{"compound": "Li3PS2Se2", "space_group": "Fmm2, #42", "system": "-1.5% uniaxial strain along [001]", "method": "rSCAN", "mean electron mass [electron masses]": 0.62}
{"compound": "zinc aluminum sulfide (Zn2Al2S5)", "space_group": "P-3m1, #164", "method": "PBE+D3(BJ)", "density [g/cm³]": 3.740, "mean distance to the nearest neighbour [Å]": 2.415, "lattice constant a [Å]": 3.500, "lattice constant c [Å]": 14.44, "mean distance from the Al site to its 3 nearest neighbours [Å]": 2.307}
{"compound": "Au2ClO3", "space_group": "R-3m, #166", "method": "GGA-PBE", "remark": "doubtful", "density of states within about 0.4 eV of the Fermi level [states/eV per atom]": 0.858}
{"compound": "intermetallic ZrCd2", "space_group": "I4/mmm, #139", "system": "+1.5% biaxial strain in the (001) plane", "method": "GGA-PBE", "lowest optical phonon at the zone centre (negative if imaginary) [cm⁻¹]": 87.22}
{"compound": "chalcopyrite CuGaSe2", "system": "at 4 GPa", "method": "SevenNet-l3i5 (machine-learned potential)", "remark": "without LO-TO splitting", "top optical phonon [cm⁻¹]": 254, "experiment": "CuGaSe2 (I-42d) at ambient pressure: highest zone-centre phonon = 257 cm⁻¹ (polarised infrared reflectivity)"}
{"compound": "Sn2S3Se", "space_group": "P3m1", "system": "-1.2% biaxial strain in the (0001) plane", "method": "revPBE+D3(BJ)", "calculated band gap [eV]": 0.6}
{"compound": "intermetallic Fe5Co2", "space_group": "C2/m, #12", "method": "GGA-PBE", "remark": "doubtful: it includes the strain energy of another functional's geometry", "energy of formation [eV per atom]": 0.0}
{"compound": "BiSc3Se2Te4", "space_group": "R3m, #160", "method": "LDA", "remark": "doubtful: it includes the strain energy of another functional's geometry", "energy of formation [eV per atom]": -1.1}
{"compound": "copper gallium chloride (CuGaCl4)", "space_group": "Cmmm, #65", "method": "GW (G0W0@PBEsol)", "calculated smallest direct gap [eV]": 1.061}
{"compound": "Ba2CuSe6Te", "space_group": "I4/m, #87", "system": "at 1 GPa", "method": "r²SCAN", "density of states within about 0.2 eV of the Fermi level [states/eV per atom]": 0.231}
{"compound": "vanadium nickel nitride (VNi3N)", "space_group": "Pm-3m, #221", "method": "SevenNet-l3i5 (machine-learned potential)", "lowest optical phonon at the zone centre (negative if imaginary) [cm⁻¹]": -123.7}
{"compound": "hafnium zirconium molybdenum nitride (HfZr3Mo2N6)", "space_group": "P-3m1, #164", "system": "+1% biaxial strain in the (11-20) plane", "method": "GGA-PBEsol", "strain normal to the (11-20) plane [%]": -0.720}